Computed values

orthorhombic Ba6Sr2MgCa3 (#44); HSE06; cell volume per atom 54.0 Å³ per atom
rhombohedral ZnIn4As4S (#160); GGA-PBEsol; cell volume per atom 26.6 Å³ per atom
cubic WMn2Ga (#225); GGA-PBEsol; cell volume per atom 12.4 Å³ per atom
triclinic Li2TlBiI4Br2 (#1); GGA-PBEsol; cell volume per atom 36.3 Å³ per atom
tetragonal TiPd2 (#139); GGA-PBEsol; cell volume per atom 14.9 Å³ per atom
Al2BP2As (I-4m2); PET-OMat-S (machine-learned potential); cell volume per atom 18.3 Å³ per atom
rhombohedral ordered In0.2Al0.8P (#160), +0.5% (0001) biaxial strain; GGA-PBEsol; cell volume per atom 21.5 Å³ per atom
NaO3 (Imm2); r²SCAN; cell volume per atom 12.3 Å³ per atom; vs experiment: volume 13.33 Å³/atom (diffraction)
monoclinic Ag2MgGeSe2Te2 (#5); GGA-PBEsol; cell volume per atom 28.0 Å³ per atom
ilmenite-type ZnSiO3 (#148); GGA-PBEsol; cell volume per atom 9.0 Å³ per atom; vs experiment: ZnSiO3 (C2/c): volume 11.05 Å³/atom (diffraction)
monoclinic SrGa4O7 (#15), uniaxial [010] strain of -0.75%; r²SCAN; cell volume per atom 14.2 Å³ per atom; vs experiment: unstrained SrGa4O7 (C2/c): volume 14.11 Å³/atom (diffraction)
triclinic Bi3SbS4Br4 (#1), -1.2% (100) biaxial strain; LDA; cell volume per atom 25.8 Å³ per atom
InAl2BN4 (P-42m), +2% biaxial strain in the (001) plane; r²SCAN; cell volume per atom 10.4 Å³ per atom
tetragonal RuPt (#123); vdW-DF3-opt2; cell volume per atom 14.4 Å³ per atom
tetragonal Ni8Sn (#139), -3% (001) biaxial strain; HSE06 (remark: doubtful); cell volume per atom 11.6 Å³ per atom
orthorhombic SrPbHf2O6 (#44); r²SCAN; cell volume per atom 13.8 Å³ per atom
cubic CaHg3F8 (#221); LDA; cell volume per atom 13.4 Å³ per atom
LuCoIrGe2 (I-4m2), +1.5% biaxial strain in the (001) plane; r2SCAN+SOC; cell volume per atom 16.5 Å³ per atom
Sr2GaNbO6 (I4/m); GGA-PBEsol; cell volume per atom 12.1 Å³ per atom
rhombohedral BeMg4S4Te (#160); HSE06; cell volume per atom 22.9 Å³ per atom
orthorhombic Fr2CsRbPt2H4 (#38); r2SCAN+SOC; cell volume per atom 26.4 Å³ per atom
tetragonal Zr2SiPTe2 (#115); rVV10; cell volume per atom 23.4 Å³ per atom
orthorhombic TaMoPt4 (#47); vdW-DF3-opt1; cell volume per atom 15.4 Å³ per atom
tetragonal ordered Hf0.5Ti0.5Au (#99); PET-MAD-S 1.6 (machine-learned potential); cell volume per atom 18.1 Å³ per atom
trigonal HfZrPtSe6 (#156), +1% (0001) biaxial strain; rev-vdW-DF2; cell volume per atom 24.6 Å³ per atom
monoclinic Ag2Au2SnPbO4 (#5); TM; cell volume per atom 16.6 Å³ per atom
HgZn3S2Te2 (P3m1); r²SCAN; cell volume per atom 25.5 Å³ per atom
cubic Sn3Pb (#221); LDA; cell volume per atom 26.5 Å³ per atom
chalcopyrite AgGaS2 (#122), uniaxial [001] strain of +1.5%; LDA; cell volume per atom 20.4 Å³ per atom; vs experiment: unstrained AgGaS2 (I-42d): volume 21.15 Å³/atom (diffraction)
rhombohedral K3RbZnAs2 (#160); GGA-PBEsol; cell volume per atom 36.5 Å³ per atom
PbPtO4 (I41md); HSE06; cell volume per atom 12.2 Å³ per atom
orthorhombic TiNbPd4 (#47); r²SCAN; cell volume per atom 15.4 Å³ per atom